* monoclinic rubidium potassium yttrium fluoride (Rb₂KYF₆) [P2₁/c], neutral potassium interstitial, 40-atom supercell: B3LYP computed widest gap near the Fermi level 8.105 eV, computed gap between filled and empty levels 0.000 eV
* trigonal ordered Cd₀.₇₅Zn₀.₂₅S [P3m1], substitutional manganese impurity at the zinc site (site 1 of 2), on 1 of 6 sublattice sites: r2SCAN meta-GGA computed widest gap near the Fermi level 1.671 eV, computed gap between filled and empty levels 1.671 eV
* trigonal SrCoAsO₆ [P312], neutral cobalt interstitial, 27-atom supercell: HISS computed widest gap near the Fermi level 3.860 eV, computed gap between filled and empty levels 3.860 eV, net spin moment of the cell 3 μB, largest spin moment on one atom 0.955 μB
* orthorhombic gadolinium aluminum oxide (Gd₃AlO₆) [Cmc2₁], neutral missing aluminum atom, 40-atom supercell: HSE06 hybrid DFT (remark: doubtful) computed widest gap near the Fermi level 3.572 eV, computed gap between filled and empty levels 0.155 eV, net spin moment of the cell 81 μB, largest spin moment on one atom 6.929 μB
* monoclinic ordered GeS₀.₂₅Se₀.₇₅ [Pm], neutral selenium interstitial, 32-atom supercell: HSEsol computed widest gap near the Fermi level 1.296 eV, computed gap between filled and empty levels 1.296 eV [lab value: GeS0.25Se0.75 (alloy, Pnma): band gap 1.27 eV (nanostructure, diffuse reflectance)]
* rhombohedral cadmium zinc telluride (CdZn₅Te₆) [R3]: r2SCAN-L computed widest gap near the Fermi level 1.420 eV, computed gap between filled and empty levels 1.420 eV
* NaIn2BiI6 [R3]: HSE06 hybrid DFT computed widest gap near the Fermi level 2.566 eV, computed gap between filled and empty levels 2.566 eV
* cubic K-Pt compound K₂Pt [Fm3̄m]: HSE06 hybrid DFT computed widest gap near the Fermi level 2.168 eV, computed gap between filled and empty levels 2.168 eV
* InAl3Te4 [P63mc]: HSE06+D3(BJ) computed widest gap near the Fermi level 1.136 eV, computed gap between filled and empty levels 1.136 eV
* trigonal SrSnP₂O₈ [P3̄]: r2SCANh computed widest gap near the Fermi level 5.664 eV, computed gap between filled and empty levels 5.664 eV [lab value: SrSnP2O8 (phase not stated): optical gap 3.76 eV (UV absorption edge, UV-Vis absorption)]
* monoclinic ordered Hg₀.₄Zn₀.₆Se [Cm], neutral mercury antisite on the selenium site (site 2 of 3), 30-atom supercell: WC computed widest gap near the Fermi level 0.359 eV, computed gap between filled and empty levels 0.359 eV
* ScAlN2 [P2/m], neutral Sc vacancy (site 1 of 2), 24-atom cell: DFT (PBEsol) (remark: doubtful: the moment doesn't fit the electron count, so bands are partly filled on this k-mesh) computed widest gap near the Fermi level 0.808 eV, computed gap between filled and empty levels 0.000 eV